Calculated properties

[MACE-MPA-0 (machine-learned potential)] Y3PdZn2 (P4/mmm, no. 123): volume = 22.5 Å³/atom
[hybrid DFT (HSE06)] MgSn2Bi2 (Cmc21, no. 36): volume = 29.7 Å³/atom
[DFT (r2SCAN)] AgZnVS3O (P1) (remark: doubtful: this method may have relaxed the cell to another structure than the given one): volume = 21.0 Å³/atom
[DFT (r2SCAN)] RuSn4P4 (P1): volume = 22.1 Å³/atom
[DFT (r2SCAN)] Y4SnGe3 (Cm, no. 8): volume = 24.0 Å³/atom
[DFT (PBEsol)] CoNiB2 (Amm2, no. 38), external pressure of 8 GPa: volume = 7.5 Å³/atom
[r2SCAN+rVV10] 3R-moly disulfide: volume = 18.0 Å³/atom [experimental value: volume 17.68 Å³/atom (diffraction)]
[PET-OMAD-S (machine-learned potential)] PdGa7 (Fm-3m, no. 225): volume = 16.7 Å³/atom
[r2SCAN+D3(BJ)] Ti4Nb4SeS3 (I4mm, no. 107): volume = 17.0 Å³/atom
[PBE0] Cd2Zn3S4Se (I-4m2): volume = 22.6 Å³/atom
[DFT (PBEsol)] aluminum(III) oxide (Al2O3) (P63/mmc, no. 194): volume = 9.1 Å³/atom [experimental value: Al2O3 (R-3c): volume 8.48 Å³/atom (diffraction)]
[r2SCAN+rVV10] La2Co4B2SiGe (Amm2): volume = 14.9 Å³/atom
[PET-OMat-S (machine-learned potential)] Mo2Ag2Cu (I4mm, no. 107), external pressure of 4 GPa: volume = 15.1 Å³/atom
[PBEsol+D3(BJ)] Li2ClBr (R-3m, no. 166): volume = 17.2 Å³/atom
[SevenNet-l3i5 (machine-learned potential)] BaCa5Ga2O2 (I4/mmm): volume = 23.8 Å³/atom
[DFT (PBEsol)] Pd2Ga3 (P-3m1, no. 164): volume = 16.1 Å³/atom